As measured, Cd (P63/mmc) has a bulk modulus of 46.7 GPa (300 K). rVV10, Reuss's bound, as under hydrostatic pressure predicts that hcp Cd (P63/mmc) has a bulk modulus K of 37 GPa.
Experimentally, BaFeSi4O10 (P4/ncc) has a volume of 14.19 Å³/atom (diffraction). hybrid DFT (HSE06) gives gillespite I (BaFeSi4O10) a cell volume per atom of 14.5 A^3/atom.
rVV10 gives Mn7SiO12 (#142) a spin moment per Mn atom of 3.91 μ_B.
When Cs4PbBr6 (R-3c) is measured, the optical gap is 3.6 eV (powder, 295 K, diffuse reflectance). DFT (LDA) gives zero-dimensional perovskite Cs4PbBr6 (#167) a calculated energy band gap of 3.60 eV.
Experiment gives NaBr (Fm-3m) a longitudinal speed of sound of 3.284 km/s (298 K), a transverse speed of sound of 1.885 km/s (298 K) and a Debye temperature of 225 K (measured at about half the Debye temperature). revPBE gives rock salt NaBr a sound velocity, longitudinal of 3.16 km/s, a transverse sound velocity vt of 1.83 km/s and a ΘD of 196 K.
DFT (r2SCAN) predicts that BaSrTi2O6 (#225) has a binding energy per atom relative to free atoms of 6.43 eV/atom.
RPBE predicts that Lu5Sn3 (#193) has an E_f of -0.62 eV/atom.
Experiment gives MnSe2 (Pa-3) a volume of 22.02 Å³/atom (diffraction). HSE06+D3 gives pyrite-type MnSe2 (remark: D3 may have made this false) a cell volume per atom of 21.1 A^3/atom.
As measured, HoN (Fm-3m) has a = 4.87 Å. SCAN predicts that HoN (Fm-3m) has a lattice parameter a of 4.837 angstrom.
In experiments on TiNi (Pm-3m), the Young's modulus is 83 GPa (austenite, approximate), the Poisson's ratio is 0.33 (austenite, typical value for wire), the C11 is 180 GPa (B2) and the C12 is 150 GPa (B2). In experiments on TiNi (phase not stated), the shear modulus is 27 GPa (parent (austenite) phase). r2SCAN+D3 gives B2 TiNi (#221) an isotropic shear modulus of 35.1 GPa, a polycrystalline elastic modulus E of 99.0 GPa, an isotropic Poisson's ratio of 0.409, a stiffness matrix element C11 of 209 GPa, a stiffness matrix element C12 of 167 GPa and a stiffness matrix element C13 of 167 GPa.
GLLB-SC predicts that K2Te (Fm-3m) (on the r2SCAN+rVV10 structure) has a calculated smallest valence-to-conduction band separation at the same k-point of 5.39 eV.
As measured, Be2(BO3)(OH) (Pbca) has a volume of 8.26 Å³/atom (diffraction). r2SCANh predicts that hambergite (Be2(BO3)(OH)) has a cell volume per atom of 8.2 A^3/atom.
Experiment gives LuPd3 (Pm-3m) a = 4.036 Å (diffraction). DFT (LDA) gives LuPd3 (Pm-3m) a lattice parameter a of 3.974 angstrom.
When PrB6 (Pm-3m) is measured, the volume is 10.00 Å³/atom (diffraction). B3LYP gives PrB6 (#221) a cell volume per atom of 10.2 A^3/atom.
In experiments on HoVO4 (I41/amd), the C11 is 246.4 GPa. MS2 gives zircon-type HoVO4 an isotropic shear modulus of 51.7 GPa, a polycrystalline elastic modulus E of 139 GPa, an isotropic Poisson's ratio of 0.341, a stiffness matrix element C11 of 252 GPa, a stiffness matrix element C12 of 57.9 GPa and a stiffness matrix element C13 of 97.6 GPa.
HSEsol predicts that Li3NiCoMnO6 (C2) has an E_f of -1.89 eV/atom.
As measured, Na3MoO4Cl (P4/nmm) has a volume of 16.66 Å³/atom (296 K, diffraction). SCAN predicts that Na3MoO4Cl (#129) has a cell volume per atom of 16.0 A^3/atom.
In experiments on MgMoO4 (C2/m), the volume is 13.23 Å³/atom (293 K, diffraction). LAK predicts that beta-MgMoO4 has a cell volume per atom of 13.4 A^3/atom.
Experimentally, Fe2B (I4/mcm) has an ordered moment of 1.9 μB (tetragonal CuAl2-type, for Fe). HSEsol predicts that tetragonal Fe2B (I4/mcm) has a spin moment per Fe atom of 2.75 μ_B.
Measurements on Cr2SiO4 (Fddd) find a = 5.7, b = 9.585, c = 11.165 Å (diffraction, on the paper's own axes). r2SCAN+D3 predicts that Cr2SiO4 (#70) (remark: D3 may have made this false) has a lattice parameter a of 5.673 angstrom, a unit-cell parameter b of 9.500 angstrom and a cell length c of 11.091 angstrom.
Experimentally, TiO2 (I41/amd) has a volume of 11.35 Å³/atom (298 K, diffraction). SCAN gives anatase TiO2 a cell volume per atom of 11.3 A^3/atom.
Experiment gives SrFe12O19 (P63/mmc) a saturation moment per atom of 0.631 μB (M-type hexagonal ferrite, low temperature). r2SCAN+D3 predicts that strontium hexaferrite (SrFe12O19) (remark: D3 may have made this false) has a magnetization M of 0.62 μB/atom.
As measured, CaO (Fm-3m) has a shear modulus of 81.2 GPa (cubic), a Young's modulus of 200 GPa (ceramic), a Poisson's ratio of 0.21 (isotropic average of measured elastic constants), a C11 of 224 GPa (cubic) and a C12 of 57.81 GPa (rock salt, 298 K, sound velocities). LAK gives rock salt CaO an isotropic shear modulus of 81.6 GPa, a polycrystalline elastic modulus E of 198 GPa, an isotropic Poisson's ratio of 0.214, a stiffness matrix element C11 of 228 GPa, a stiffness matrix element C12 of 59.5 GPa and a stiffness matrix element C13 of 59.5 GPa.
Measurements on ZrV2 (Fd-3m) find a = 7.416 Å (MgCu2 type). r2SCAN+D3 gives C15 ZrV2 a lattice parameter a of 7.356 angstrom.
When Tl2Cd2(SO4)3 (P213) is measured, a = 10.385 Å (langbeinite). DFT (LDA) gives Tl2Cd2(SO4)3 (#198) a lattice parameter a of 10.207 angstrom.
AM05 predicts that Nb4AlC3 (P63/mmc) has a bulk modulus K of 231 GPa.
When ZrO2 (P21/c) is measured, the formation enthalpy is -3.732 eV/atom (baddeleyite). HSE06+D3 gives monoclinic ZrO2 (P21/c) an E_f of -3.64 eV/atom.
When Ba5In4Te4S7 (Imm2) is measured, a = 4.376, b = 39.11, c = 7.345 Å (293 K, diffraction, on the paper's own axes). optB86b-vdW predicts that Ba5In4Te4S7 (#44) has a lattice parameter a of 4.388 angstrom, a unit-cell parameter b of 39.012 angstrom and a cell length c of 7.340 angstrom.
As measured, CsYZnSe3 (Cmcm) has a = 4.141, b = 15.815, c = 10.928 Å (153 K, diffraction, on the paper's own axes). DFT (LDA) gives CsYZnSe3 (#63) a lattice parameter a of 4.047 angstrom, a unit-cell parameter b of 15.435 angstrom and a cell length c of 10.682 angstrom.
r2SCAN+D3 gives scacchite (MnCl2) (remark: D3 may have made this false) a calculated energy band gap of 3.26 eV.
As measured, RbTiO(PO4) (Pna21) has a volume of 14.00 Å³/atom (diffraction). rev-vdW-DF2 gives RbTiO(PO4) (#33) a cell volume per atom of 14.1 A^3/atom.
DFT-PBE gives Eu3S4 (#220) an E_f of -1.96 eV/atom.